1. tantalum niobium carbide TaNb3C4 in I4/mmm, no. 139: r2SCAN meta-GGA ρ_calc 9.397 g/cm^3, mean NN distance 2.231 Å, cell parameter a 4.472 Å, c 8.974 Å, mean C–neighbor distance (2 nearest neighbors) 2.233 Å
2. Ba-Ni-Al compound BaNi2Al2 in C2/m, no. 12, with the lattice vectors of BaNi2Ga2: OFR2 density of states within about 0.2 eV of the Fermi energy 0.659 states/eV per atom
3. palladium telluride PdTe5 in P2/m, no. 10: PET-OMAD-S (machine-learned potential) (remark: without LO-TO splitting) maximum zone-center phonon frequency (no LO-TO splitting) 165 cm⁻¹
4. Mg5Zn2O7 in I4/mmm, at 2.5 GPa: DFT (PBEsol) volume 9 A^3/atom
5. magnesium mercury zinc selenide Mg2HgZn5Se8 in P3m1, no. 156: r2SCAN meta-GGA conduction-band effective mass 0.14 m0
6. In4BSb5 in Imm2, -0.5% biaxial strain in the (001) plane: HSE03 density of states within about 0.2 eV of the Fermi energy 0.017 states/eV per atom, E(ε) − E(0) 0.376 meV per atom, direction-averaged in-plane stress σip (positive for tension) -0.387 GPa
7. TlHg2LiTe2Se2 in C2, no. 5: GAM lowest zone-center optical phonon frequency (negative if imaginary) 21.18 cm⁻¹
8. Mg-Sc-Co compound Mg2Sc2Co in I4/mmm, no. 139: r2SCAN meta-GGA net spin moment 0.2 μB per atom
9. BaCo2O6 in P-31m: DFT-LDA net spin moment 0.0 μB per atom
10. Y4N2BrCl5 in Cm, no. 8: DFT (PBEsol) static dielectric constant κ 9
11. Au-Cu-In compound AuCu2In in P4/mmm, no. 123: DFT (PBEsol) elastic constant C13 125.8 GPa, elastic constant C33 147.6 GPa, elastic constant C44 61.44 GPa, isotropic Poisson ratio (VRH) 0.374, polycrystalline longitudinal sound velocity 3.931 km s⁻¹, polycrystalline transverse sound velocity 1.761 km s⁻¹
12. zirconium germanide ZrGe in P6_3/mmc, no. 194: r2SCAN meta-GGA heat of formation -0.7 eV per atom
13. Al5B2P2Sb5 in R3m, no. 160: SCAN0 calculated bandgap energy 0.5 eV
14. francium silver bromide Fr4AgBr3 in Cmmm, no. 65: HSE06 hybrid DFT calculated bandgap energy 2.3 eV
15. Ni4ZnAl3 in P4/mmm: PET-OMat-S (machine-learned potential) compression modulus 155 GPa
16. copper indium tungsten oxide CuInW2O8 in C2/c, no. 15: HSE06 hybrid DFT cell parameter a 9.699 Å, lattice constant b 11.80 Å, c 4.966 Å, ρ_calc 7.879 g/cm^3, mean NN distance 1.875 Å, lattice angle β of the conventional cell 91.11 ° [observed: a = 9.658, b = 11.65, c = 4.986 Å (X-ray diffraction, on the paper's own axes)]
17. PbSnGe7Si in Cm, no. 8: r2SCAN meta-GGA ρ_calc 5.675 g/cm^3, mean NN distance 2.479 Å, cell parameter a 21.60 Å, lattice constant b 4.139 Å, c 5.864 Å, lattice angle β of the conventional cell 105.7 °
18. gallium sulfide Ga2S3 in C2/m, no. 12: GLLB-SC calculated direct gap Eg,dir 2.746 eV [observed: Ga2S3 (Cc): band gap 2.8 eV]
19. Ba-Zn-Ga compound BaZnGa in P4/nmm, no. 129: r2SCAN meta-GGA ρλ along the c-axis 217.4 10⁻¹⁶ Ω m², isotropic Poisson ratio (VRH) 0.233, polycrystalline longitudinal sound velocity 2.918 km s⁻¹, polycrystalline transverse sound velocity 1.722 km s⁻¹, Debye temperature from elastic wave velocities 188.3 K
20. Zr4CN in Cmmm, no. 65: optB86b-vdW density of states within about 0.2 eV of the Fermi energy 0.633 states/eV per atom
21. Cd3ZnS2Te2 in P3m1, at 4.5 GPa: PET-MAD-S 1.6 (machine-learned potential) (remark: without LO-TO splitting) maximum zone-center phonon frequency (no LO-TO splitting) 330 cm⁻¹
22. AuAsTe4 in C2/m, no. 12, under uniaxial strain of +1.5% in the [100] direction: DFT (PBEsol) volume 26 A^3/atom
23. Mn4Pd3Ni in P4/mmm: HISS volume 15 A^3/atom
24. Al-Zr compound Al3Zr in P4/mmm, no. 123: r2SCAN meta-GGA ρ_calc 4.035 g/cm^3, mean NN distance 2.887 Å, cell parameter a 2.887 Å, c 8.499 Å, Al-site bond length averaged over the 12 nearest neighbours 2.914 Å [observed: Al3Zr (tetragonal, I4/mmm): density 4.1 g/cm³]
25. Al4PAs3 in P-4m2, no. 115: r2SCAN+D3(BJ) mh* (harmonic average over directions) 0.290 m0
26. ZnNaTeH in R-3m, no. 166: r2SCAN meta-GGA static dielectric constant κ 11
27. lanthanum silver antimonide LaAgSb in P6_3/mmc, no. 194: MACE-MPA-0 (machine-learned potential) arithmetic mean of the Voigt and Reuss shear moduli 24.66 GPa, VRH Young's modulus 64.97 GPa, isotropic Poisson ratio (VRH) 0.318, polycrystalline longitudinal sound velocity 3.482 km s⁻¹, polycrystalline transverse sound velocity 1.801 km s⁻¹, Debye temperature from elastic wave velocities 200.5 K
28. Zr2Lu2O7 pyrochlore: HSE06 hybrid DFT ρ_calc 7.615 g/cm^3, mean NN distance 2.119 Å, cell parameter a 10.40 Å, Lu-site bond length averaged over the 8 nearest neighbours 2.414 Å
29. calcium mercury fluoride Ca2HgF6 in Immm, no. 71, under biaxial strain of -2.4% in the (001) plane: HSE06 hybrid DFT calculated bandgap energy 5.0 eV
30. Al3As2N in Cmc21: r2SCAN meta-GGA heat of formation -0.8 eV per atom
31. ZnMgGe2O6 in C2/c, no. 15: r2SCAN meta-GGA volume 11 A^3/atom
32. wolframite-type MoNiO4, under biaxial strain of +1% in the (010) plane: r2SCAN+rVV10 (remark: not the ground state) net spin moment 0.3 μB per atom